Ti2Cu3 (P4/nmm): theory against experiment

Formation energy
- calculated, DFT-PBEsol: -0.131 eV/atom
- calculated, SevenNet-0 (machine-learned potential): -0.147 eV/atom
- calculated, PET-OMat-S (machine-learned potential): -0.127 eV/atom
- calculated, DFT-PBE: -0.133 eV/atom
- calculated, DFT-r2SCAN: -0.135 eV/atom
- calculated, r2SCAN+rVV10: -0.135 eV/atom
- measured: -46.8 kJ/mol, or -0.09701 eV/atom (formation enthalpy, calorimetry)

Lattice constant c
- calculated, DFT-PBEsol: 13.79 Å
- calculated, DFT-r2SCAN: 13.93 Å
- measured: 14.024 Å (Ti2Cu3 type)
- measured: 13.95 Å (diffraction)

Lattice constant a
- calculated, DFT-PBEsol: 3.107 Å
- calculated, DFT-r2SCAN: 3.118 Å
- measured: 3.13 Å (tetragonal)
- measured: 3.137 Å (Ti2Cu3 type)
- measured: 3.14 Å (Ti2Cu3 type)

Volume
- calculated, DFT-PBEsol: 13.3 Å³/atom
- calculated, r2SCAN+D3(BJ): 13.23 Å³/atom
- calculated, SevenNet-l3i5 (machine-learned potential): 13.82 Å³/atom
- calculated, MACE-MPA-0 (machine-learned potential): 13.87 Å³/atom
- calculated, DFT-PBE: 13.91 Å³/atom
- calculated, DFT-HSE06: 13.74 Å³/atom
- calculated, SevenNet-0 (machine-learned potential): 13.82 Å³/atom
- calculated, PET-OMat-S (machine-learned potential): 13.82 Å³/atom
- calculated, DFT-r2SCAN: 13.54 Å³/atom
- calculated, r2SCAN+rVV10: 13.4 Å³/atom
- measured: 13.67 Å³/atom (diffraction)